First-principles data

scheelite-type RbReO$_{4}$ / DFT (r2SCAN) / ion-clamped dielectric constant (r²SCAN): 2.61
rhombohedral Cl1 N1 Zr1 [R-3m] / DFT (r2SCAN) / ion-clamped dielectric constant (r²SCAN): 5.17; vs lab value: electronic permittivity = 5 (in the basal plane, optical reflectivity)
rhombohedral Na3 P7 [R3c] / DFT (r2SCAN) / ion-clamped dielectric constant (r²SCAN): 5.39
trigonal Al1 H1 Pb1 Sr1 [P3m1] / DFT (r2SCAN) / ion-clamped dielectric constant (r²SCAN): 14.15
monoclinic As7 Rb3 [Cm] / DFT (r2SCAN) / ion-clamped dielectric constant (r²SCAN): 4.82
trigonal Cu1 Ge1 I1 Se1 [P3m1] / DFT (r2SCAN) / ion-clamped dielectric constant (r²SCAN): 9.31
triclinic B1 Li1 O4 Si1 [P1] / DFT (r2SCAN) / ion-clamped dielectric constant (r²SCAN): 2.61
tetragonal O9 Sr1 Th4 [I-4] / DFT (r2SCAN) / ion-clamped dielectric constant (r²SCAN): 4.16
NaZnAlN2 [P2/m] / DFT (r2SCAN) / ion-clamped dielectric constant (r²SCAN): 4.70
cubic LaAlO3 [Pm-3m] / DFT (r2SCAN) / ion-clamped dielectric constant (r²SCAN): 4.45; vs lab value: LaAlO3 (phase not stated): electronic permittivity = 4
hexagonal La1 Se2 Tl1 [P6$_{3}$/mmc] / DFT (r2SCAN) / ion-clamped dielectric constant (r²SCAN): 6.99
trigonal Ag1 Br3 Na2 [P-3m1] / DFT (r2SCAN) / ion-clamped dielectric constant (r²SCAN): 3.38
cubic Br6 Ca1 Cs2 Sr1 [Fm-3m] / DFT (r2SCAN) / ion-clamped dielectric constant (r²SCAN): 2.80
anatase TiO$_{2}$ / DFT (r2SCAN) / ion-clamped dielectric constant (r²SCAN): 5.99; vs lab value: electronic permittivity = 6.25 (anatase, single crystal, from square of refractive index)
orthorhombic Ca1 F6 Sr2 [Immm] / DFT (r2SCAN) / ion-clamped dielectric constant (r²SCAN): 2.17
tetragonal Be1 La2 P4 [I-42d] / DFT (r2SCAN) / ion-clamped dielectric constant (r²SCAN): 17.46